First-principles data

NaCl-type SSr by B3LYP → calculated Eg 4.00 eV [measured: band gap = 4.1 eV]